formula, symmetry, case, theory, remark, formation energy from the elements [eV atom⁻¹], observed
Zr2TiVN4, R3m, -, PBEsol, -, -1.7, -
SnGeS2Se2, Cm, -, r²SCAN+D3(BJ), -, -0.3, -
Cd3SSeTe, Cc, -, r²SCAN+D4, -, -0.7, -
InGa5Te4S2, Cm, -, PET-OMAD-S+D3(BJ) (machine-learned potential), -, -0.4, -
Ca2Nb2O7, C2/m, -, MACE-MPA-0 (machine-learned potential), -, -3.0, Ca2Nb2O7 (P21): formation enthalpy -3346 kJ/mol (298.15 K)
Ir8Cu, I4/mmm, -, PET-MAD-S 1.6 (machine-learned potential), -, 0.1, -
TiMoS4, Cm, "ultrathin sheet, 1 layer thick", r²SCAN+D3(BJ), -, -1.1, -
Nb4AlB, P4/mcc, -, PBEsol, -, -0.4, -
Bi3Sb3S4Te5, P1, -, rVV10, -, -0.2, -
Bi2SbGaTe6, Pm, -, r²SCAN+rVV10, -, -0.2, -
arsenopyrite-type CoSb2, -, -, optPBE-vdW, doubtful: it includes the strain energy of another functional's geometry, -0.1, "formation enthalpy -54 kJ/mol, or -0.187 eV/atom (298 K)"
Mg8La, I4/mmm, -, r²SCAN, -, 0.0, -
AuSn2Sb, R-3m, -, MACE-MPA-0 (machine-learned potential), -, -0.1, -
V2TiMoO8, Immm, -, LDA, doubtful: it includes the strain energy of another functional's geometry, -2.8, -
Rh2CoAl, Fm-3m, -, LDA, doubtful: it includes the strain energy of another functional's geometry, -0.4, -
ZnCoTe2O6, P2_1/c, -, rev-vdW-DF2, doubtful: it includes the strain energy of another functional's geometry, -1.1, -